| Formula | Symmetry | Method | Remark | Calculated band gap including spin-orbit coupling [eV] | experiment |
|---|---|---|---|---|---|
| Y$_{6}$Au$_{2}$TeSe$_{3}$ | C2/m, #12 | HSE | - | 0.00 | - |
| CaHf$_{2}$Pd$_{9}$ | P4/mmm, #123 | r²SCAN | - | 0.00 | - |
| TiTaB4 | Immm | r²SCAN | - | 0.00 | - |
| La$_{3}$TeO$_{7}$ | Cmcm, #63 | r²SCAN | - | 0.00 | - |
| HfZr6Zn2 | P-1 | r²SCAN | - | 0.00 | - |
| Y$_{3}$Sc$_{4}$Pt$_{4}$ | Immm, #71 | r²SCAN | - | 0.00 | - |
| WPd$_{5}$Au$_{4}$ | P4/mmm, #123 | r²SCAN | - | 0.00 | - |
| Y$_{6}$C$_{2}$TeS$_{3}$ | C2/m, #12 | HSE | - | 0.00 | - |
| Rb$_{4}$NaNp$_{3}$Se$_{8}$ | R$\bar{3}$m, #166 | r2SCAN+rVV10 | - | 0.00 | - |
| MnRhPtCu | F$\bar{4}$3m, #216 | r²SCAN | - | 0.00 | - |
| CaAuIn$_{2}$ | Cmcm, #63 | r²SCAN | - | 0.00 | band gap = 0 eV (metallic, no gap) |
| Ca$_{6}$Mg$_{2}$Ir | Fm$\bar{3}$m, #225 | r²SCAN | - | 0.00 | - |
| CaSnBi$_{2}$ | P4/mmm, #123 | HSE | - | 0.00 | - |
| V$_{4}$MoSb$_{4}$ | I4/m, #87 | r²SCAN | - | 0.00 | - |
| Pm$_{3}$Os$_{2}$O$_{10}$ | C2/m, #12 | r²SCAN | 4f levels left out | 0.00 | - |
| Sc$_{2}$TaRu$_{3}$ | P4/mmm, #123 | r²SCAN | - | 0.00 | - |